At the PET-OMat-S (machine-learned potential) level, AgP₂V [R3̄m] (remark: without LO-TO splitting) shows a top zone-centre optical mode of 376 cm⁻¹.
According to DFT-PBE, wurtzite AlSb (remark: without LO-TO splitting) has a top zone-centre optical mode of 311 cm⁻¹. In experiments on AlSb (F-43m), the highest zone-centre phonon is 319 cm⁻¹ (infrared reststrahlen reflectivity).
At the DFT (LDA) level, HfZr3N4 [Cmmm] shows a N(E) within ~0.2 eV of E_F of 0.324 states/eV per atom.
According to DFT-PBE, Hf2ZrTaO8 [C222] has a formation energy of -3.2 eV per atom.
According to HSE06@PBE, alpha-Zn3P2 [P42/nmc] (-1% uniaxial strain along [110]) has a theoretical smallest direct gap of 1.040 eV. Experimentally, unstrained Zn3P2 (P42/nmc) has a band gap of 1.5 eV (300 K, direct).
At the DFT-PBEsol level, HfNb2VO8 [Cmmm] (-0.8% uniaxial strain along [001]) shows a lattice parameter a of 6.675 Å, a lattice parameter b of 6.776 Å, a c of 6.028 Å, a crystal density of 6.618 g/cm3, a mean nearest-neighbor separation of 2.002 Å and a minimum first-shell coordination distance d_min of O of 1.979 Å.
At the DFT-PBE level, Ca₂NbO₆Sc [P4/mmm] shows a lattice parameter a of 4.027 Å, a c of 8.114 Å, a crystal density of 3.962 g/cm3 and a mean nearest-neighbor separation of 2.119 Å.
According to DFT-PBEsol, TiWCB [R3m] has a mean atomic volume of 10 A^3/atom.
At the PET-OMAD-S (machine-learned potential) level, Pb2SSe [Fd-3m] shows a v_t (polycrystal) of 1.742 km s⁻¹ and a Debye temperature derived from elastic moduli of 192.8 K.
At the DFT-r2SCAN level, fcc Ir [Fm-3m] shows a stiffness matrix element C44 of 274.9 GPa, a Poisson's ratio (Voigt–Reuss–Hill average) of 0.239, a longitudinal wave speed c_L in a polycrystal of 5.583 km s⁻¹, a v_t (polycrystal) of 3.268 km s⁻¹ and a Debye temperature derived from elastic moduli of 444.4 K. In experiments on it, the C44 is 256 GPa (single crystal, 300 K), the Poisson's ratio is 0.26 (fcc, 298 K, annealed), the longitudinal speed of sound is 5.32 km/s (polycrystal), the transverse speed of sound is 3050 m/s (fcc) and the Debye temperature is 420 K (calorimetric, limit T to 0 K).
According to DFT-r2SCAN, BaMn2As2 [I4/mmm] has a largest local magnetic moment (spin contribution) of 3.635 Bohr magnetons. As measured, it has an ordered moment of 3.9 μB (ThCr2Si2 type, for Mn).
According to vdW-DF2, CaLa₂S₄ [I4̄2d] (biaxial ε_∥ = +2%, (001) plane) has a harmonic mean of the directional hole effective masses of 0.847 m_e.
According to DFT (LDA), GeO₂Zn [Cmc2₁] has a mean atomic volume of 11 A^3/atom.
According to DFT-PBE, AlInN₃Sc [P3m1] (biaxial ε_∥ = -0.75%, (101̄0) plane) (remark: doubtful) has an electron effective mass m* of 0.53 m_e.
At the PBE+D3(BJ) level, AuBr₄In [R3̄m] shows a mean atomic volume of 28 A^3/atom.
According to DFT-PBE, ZrTiNiSi3 [Amm2] (remark: doubtful: it includes the strain energy of another functional's geometry) has a formation energy of -0.5 eV per atom.